Simulation summary

trigonal S [#154] was studied in DFT (PBE), where its lattice constant a equals 5.168 Å and its c-axis length equals 4.407 Å.

Within PET-OMAD-S (machine-learned potential), a (10-10) slab of trigonal hafnium zirconium nitride (HfZr<sub>2</sub>N<sub>3</sub>) [#164] (5.5 Å film) is found to have a γ<sub>surf</sub> of 2.85 J m⁻².

Within DFT (PBE), monoclinic Fe-Ni compound Fe<sub>3</sub>Ni<sub>4</sub>(001) [#12] (11.6 Å film) is found to have an E<sub>vac</sub> − E<sub>F</sub> of 4.58 eV.

A neutral In interstitial in ScInSi2O7 [C2] (33-atom cell, from the pure elements) was studied in MACE-MPA-0 (machine-learned potential), where its formation enthalpy equals 3.76 eV.

A slab model of the (0001) surface of Ag (about 12 Å thick, with Cu for the outermost Ag) was studied in DFT (PBE), where its average DOS within approximately ±0.2 eV of the Fermi level equals 0.333 states/eV per atom.

Within DFT (PBE), Sn3SiO8 [P2/m] is found to have an electron effective mass of 0.21 m_0.

Within vdW-DF, a (010) slab of orthorhombic silver bismuth sulfide (AgBiS) [#62] (4.4 Å film) is found to have a valence band maximum below the vacuum level of 5.10 eV.

Within PET-OMAD-S (machine-learned potential), KInS2 [I-42d] is found to have an average volume per atom of 28.4 Å^3/atom. As measured, KInS2 (C2/c) has a volume of 27.91 Å³/atom (diffraction).

3C-SiC [F-43m] was studied in DFT-LDA, where its lattice constant a equals 4.335 Å, its density equals 3.269 g/cc, its average nearest-neighbor distance ⟨d<sub>NN</sub>⟩ equals 1.877 Å and its d<sub>min</sub> (non-H atoms only) equals 1.877 Å. In the lab, SiC (F-43m) shows a = 4.358 Å (β) and a density of 3.21 g/cm³ (β, cubic, theoretical).

A 2D sheet of trigonal Cr1 Se1 Te1 [#156] (3 layers) was studied in DFT (PBEsol), where its calculated bandgap energy equals 0.00 eV.

EuGaAl2As [P3m1] was studied in DFT (PBEsol), where its highest spin moment of any atom equals 6.666 Bohr magnetons.

The (11-20) surface of CrNi3 [P-6m2] (7.4 Å film) was studied in DFT (PBEsol) (remark: doubtful), where its E<sub>vac</sub> − E<sub>F</sub> equals 4.40 eV.

Within DFT-LDA, Se substituting for N (site 3 of 6) in In2Ga3AlN6 [P3m1] (1 in 24) (remark: doubtful: it includes the strain energy of another functional's geometry) is found to have a substitution energy E<sub>sub</sub> of 2.24 eV.

A neutral missing arsenic atom (v<sub>As</sub>) (next to 3 Al and 1 Ga) in monoclinic Al3 As3 Ga1 P1 [#6] (32-atom cell) was studied in HSE06 hybrid DFT, where its total spin magnetic moment of the cell equals 1 Bohr magnetons and its highest spin moment of any atom equals 0.118 Bohr magnetons.

Within DFT (PBEsol), hexagonal Ti-Mn compound TiMn<sub>2</sub> [#194] is found to have a lattice constant a of 4.674 Å and a c-axis length of 7.722 Å. In the lab, it shows a = 4.81, c = 7.88 Å (MgZn2 type (C14)).

orthorhombic magnesium cadmium zinc oxide (MgCdZn<sub>4</sub>O<sub>6</sub>) [#25] was studied in HSE06@PBE, where its calculated max. energy gap near E<sub>F</sub> equals 2.334 eV and its calculated gap between the highest occupied and lowest unoccupied levels equals 2.334 eV.